Computed values

At the PBE+D3(BJ) level, a 2D form of AuAlSe₂ (Pmn2₁) (1L) shows an average nearest-neighbor distance ⟨dNN⟩ of 2.444 Å, a height difference Δz between the highest and lowest atoms of 3.321 Å, a unit-cell parameter a of 3.896 Å and a length of lattice vector b of 4.336 Å.
According to rev-vdW-DF2, CuAl₅ (Cmmm) has a DOS near EF (about ±0.4 eV) of 0.366 states/eV per atom.
According to HSE06, O3-type NaCrS₂ has a calculated maximum gap around the Fermi energy of 2.275 eV, a calculated energy separation between the highest filled and lowest empty states of 2.275 eV and a largest atomic spin magnetic moment of 3.136 μ_B. Experimentally, it has an ordered moment of 3 μB (O3-type layered, rhombohedral, for Cr, quoted experimental value).
At the SevenNet-0+D3(BJ) (machine-learned potential) level, BiAsF₁₀ (P4/m) shows an E_f of -1.83 eV atom⁻¹.
According to PBE, Cl_Se in a sheet of MoSSe (14.3% Cl-doped) (remark: doubtful: the cells may be in different spin or electronic states, so their differences needn't come from the stated change) has a calculated maximum gap around the Fermi energy of 1.347 eV.
At the PBEsol level, a (001) slab of MgMnGe (P4/nmm) (19.3 Å thin film) shows an average nearest-neighbor distance ⟨dNN⟩ of 2.556 Å, a height difference between the highest and lowest nuclei in the film of 17.00 Å and a minimum atomic pair distance r_min of 2.445 Å.
According to PBE0@PBE, a (11-20) film of AlN (about 8 Å thick) has a calculated minimum direct band gap of 4.644 eV.
At the PET-OMat-S (machine-learned potential) level, neutral V_Al (next to 4 As) in InAlSbAs (P3m1) (relative to the pure elements, supercell of 36 atoms) shows a formation energy of 3.10 eV.